formula; space group; case; theory; remark; result; measured
ordered In0.5Al0.5Sb; P-4m2; pressure: 1 GPa; PBEsol on HSE06 bands with spin–orbit coupling; -; "electron mobility averaged over all directions at 300 K 3220 cm²/Vs; ab-plane electron mobility μ_e at T = 300 K 3208 cm²/Vs; electron mobility μ_e in the c direction at 300 K 3245 cm²/Vs; μ_h (300 K, directional average) 676.7 cm²/Vs; in-plane (ab) hole mobility at 300 K 741.7 cm²/Vs; μ_h,c (300 K) 546.7 cm²/Vs"; "In0.5Al0.5Sb (alloy, F-43m) at ambient pressure: hole mobility 80 cm²/(V s) (298 K); In0.5Al0.5Sb (alloy, F-43m): hole mobility 80 cm²/(V s) (298 K, p-type)"
BeZnSeTe; P3m1; at 1.5 GPa; r²SCAN; -; volume change -2.251 %; -
CrVO4-type gallium phosphate; -; -; RPA@r2SCAN; -; enthalpy of formation -2.28 eV atom⁻¹; GaPO4 (trigonal, P3121): formation enthalpy -1413 kJ/mol
Mg3Ca; Pm-3m; -; rMS-RPBEl; -; D(E) averaged from about 0.2 eV below to about 0.2 eV above E_F 0.608 states/eV per atom; -
HfZrW4; F-43m; -; AM05; -; cell volume per atom 18.0 A^3/atom; -
Sc3AlO; Pm-3m; -; MACE-MPA-0 (machine-learned potential); -; enthalpy of formation -1.52 eV atom⁻¹; -
Ti3Ge; Cmcm; -; PBEsol; -; cell volume per atom 15.5 A^3/atom; -
ScZrRuFe; F-43m; -2.25% biaxial strain in the (001) plane, other dimensions held; r²SCAN; -; lowest optical phonon frequency at Γ (imaginary shown as negative) 200.0 cm-1; -
ZrAlSb2; Amm2; -; PET-OMat-S (machine-learned potential); -; lowest optical phonon frequency at Γ (imaginary shown as negative) 68.99 cm-1; -
MoAs2; C2/m; at 10 GPa; LDA; -; D(E) averaged from about 0.2 eV below to about 0.2 eV above E_F 0.324 states/eV per atom; -
FeScF6; R-3; on the lattice of FeAuF6; r²SCAN; without LO-TO splitting; highest phonon wavenumber at q = 0 (without LO–TO splitting) 624 cm-1; -
Sn2TiO4; P-3m1; -; BEEF-vdW; -; cell volume per atom 17.8 A^3/atom; -
Ag2PbGeCl6; R3; -; HSE06; -; calculated smallest valence-to-conduction band gap at the same k-point 4.304 eV; -
Ag2CdGeSe2S2; P1; -; HSE06; -; cell volume per atom 25.0 A^3/atom; -
8H-silicon carbide; -; +3% strain along the [0001] axis, no transverse cell relaxation; Vashishta (force field); -; "strain energy 11.51 meV per atom; longitudinal stress in uniaxial tension (+) or compression (−) 11.44 GPa"; -
BiSbNb2O8; Cm; -; HISS; -; "shear modulus (VRH average) 36.03 GPa; Young's modulus (Voigt–Reuss–Hill average) 94.74 GPa; highest Gamma-point phonon wavenumber of the calculated cell 936.5 cm-1; isotropic Poisson ratio (VRH) 0.315; longitudinal sound speed in the polycrystalline material 4.544 km/s; polycrystalline transverse sound velocity 2.364 km/s"; -
NaLiTiTeO6; R3; -; MACE-MPA-0 (machine-learned potential); -; cell volume per atom 12.7 A^3/atom; -
ScAlB4; P6/mmm; (1,1) superlattice; r²SCAN; -; "D(E) averaged from about 0.4 eV below to about 0.4 eV above E_F 0.177 states/eV per atom; ħω_p (directional average) 5.896 eV; ω_p (basal plane) 5.135 eV; intraband plasma frequency ω_p (E ∥ c) 7.181 eV; ⟨ρλ⟩ (orientational average) 11.93 10⁻¹⁶ Ω m²; ρ_0λ within the basal plane 15.69 10⁻¹⁶ Ω m²"; -
VW; Pm-3m; (1,1) superlattice; PBEsol; -; cell volume per atom 14.2 A^3/atom; -
Cu2ZnCl4; P-42m; -; OFR2; -; orientationally averaged effective hole mass (harmonic average) 1.788 m0; -
ordered In0.5Al0.5P; Pmmn; -; HSE06; -; calculated band gap 0.00 eV; In0.5Al0.5P (zincblende random alloy, F-43m): smallest direct gap 2.6 eV (film, low-temperature optical absorption)
Zn7S3SeTe3; R3m; -; PET-OMat-S (machine-learned potential); -; "elastic stiffness c44 21.91 GPa; isotropic Poisson ratio (VRH) 0.291; longitudinal sound speed in the polycrystalline material 4.190 km/s; polycrystalline transverse sound velocity 2.276 km/s; Debye temperature derived from elastic moduli 260.0 K"; -
YTiN2; R-3m; -; PBEsol; -; "lowest optical phonon frequency at Γ (imaginary shown as negative) 174.3 cm-1; basal-plane ρ_e-ph at 300 K 19.30 μΩ·cm; c-axis electron-phonon resistivity at 300 K 14.34 μΩ·cm; total EPC strength λ 0.465; mean free path of electrons at 300 K 6.608 nm"; -
Mn2CoGa; F-43m; +1.6% biaxial strain in the (111) plane; r²SCAN; -; magnetic moment 2.00 Bohr magnetons per atom; unstrained Mn2CoGa (F-43m): saturation moment per atom 0.525 μB (5 K, magnetometry)